| compound | symmetry | case | observed | theory | calculated VBM–CBM gap [eV] |
|---|---|---|---|---|---|
| cubic BaSnO3 | Pm-3m | - | band gap = 3.1 eV (perovskite) | TASK | 2.30 |
| HfTi2Nb2N5 | R3m, #160 | ε_[11-20] = -3%, uniaxial | - | r2SCAN | 0.00 |
| GeSiO4 | P2_1, #4 | P = 4 GPa | - | HSE06@PBE | 6.53 |
| NaTaS3 | C2/m, #12 | P = 2 GPa | - | optB88-vdW | 0.99 |
| CsCl-type CsI | Pm-3m | - | band gap = 6.2 eV | PBE | 3.68 |
| WMoSe2Te2 | P3m1, #156 | - | - | PBE+rVV10L | 0.73 |
| Cs4Au6S5 | P31m, #157 | ε_[11-20] = -1.5%, uniaxial | - | HSE06@PBE | 3.12 |
| ScInN2 | P4/mmm | - | - | HSE03 | 1.49 |